First-principles data

## CsCl-type FeTi, neutral vacancy on the Fe sublattice (VFe), 32-atom cell
r2SCAN results
DOS within ~0.4 eV of E$_{F}$: 0.286 states/eV per atom

## HgGeSb$_{2}$ in R3m, Si on the Sb site (SiSb) (next to 3 Ge and 1 Hg), 25% Si
revTPSS results
DOS within ~0.4 eV of E$_{F}$: 0.325 states/eV per atom

## Ti$_{2}$Pt$_{2}$AlAs in Pmn2$_{1}$, neutral As on the Al site (AsAl), 24-atom cell
PBEsol results
remark: doubtful: the average over energy may be far from the value at the Fermi level itself, and can even change the other way
DOS within ~0.4 eV of E$_{F}$: 0.582 states/eV per atom

## Ti in P6/mmm, substitutional Ta atom (TaTi) (11-fold site), 1 in 36
optB86b-vdW results
DOS within ~0.4 eV of E$_{F}$: 1.083 states/eV per atom

## Mg$_{3}$FeB$_{8}$ in Cmmm, Zn on the Mg site (ZnMg) (site 2 of 2), 1 in 6
PBE results
DOS within ~0.4 eV of E$_{F}$: 0.323 states/eV per atom
spin polarization P close to the Fermi level: -5.45 %
net μ$_{spin}$ per cell: 3.3 μ_B
highest spin moment of any atom: 1.744 μ_B

## PdSe$_{2}$ in Pa$\bar{3}$, Bi on the Se site (BiSe), 12.5% Bi
rVV10 results
DOS within ~0.4 eV of E$_{F}$: 0.565 states/eV per atom

## CaCuO$_{2}$ in P4/mmm, Ag on the Cu site (AgCu), 12.5% Ag
PBE results
DOS within ~0.4 eV of E$_{F}$: 0.180 states/eV per atom

## Mn$_{3}$Ge in P6$_{3}$/mmc
LDA results
DOS within ~0.4 eV of E$_{F}$: 1.289 states/eV per atom
spin polarization P close to the Fermi level: 40.25 %
highest spin moment of any atom: 1.284 μ_B
expt.: ordered moment 2.5 μB (for Mn, roughly, at 100 K, by neutron diffraction, on a powder)